PtV5 (space group C2/m) by r2SCAN -> V/N 13.4 Å3/atom
GeNNa (space group P63mc) by HSE06 -> V/N 14.2 Å3/atom
Ca2Pd (space group Pnma) by PBEsol -> V/N 26.1 Å3/atom
CuH4MoNS4 (space group I-4) by r²SCAN+rVV10 -> V/N 15.4 Å3/atom
BiCaNa (space group P63/mmc) by r²SCAN+rVV10 -> V/N 29.4 Å3/atom
barium iodate (Ba(IO3)2) (space group Cm) by optB86b-vdW -> V/N 18.4 Å3/atom
Cl2CuIn (space group I-4m2) by r2SCAN -> V/N 23.4 Å3/atom
ErPO4 (space group Cmcm) by r2SCAN -> V/N 11.7 Å3/atom; vs experiment: ErPO4 (I41/amd): volume 11.73 Å³/atom (diffraction)
HgLi2O4Pd2 (space group C2/m) by r2SCAN -> V/N 12.8 Å3/atom
I2La2Te (space group P-3m1) by r²SCAN+D4 -> V/N 39.4 Å3/atom
BiCaI (space group I4/mmm) by r²SCAN+rVV10 -> V/N 32.3 Å3/atom
strontium cyanate (SrC2O2N2) (space group R3c) by r2SCAN -> V/N 12.2 Å3/atom; vs experiment: volume 12.28 Å³/atom (diffraction)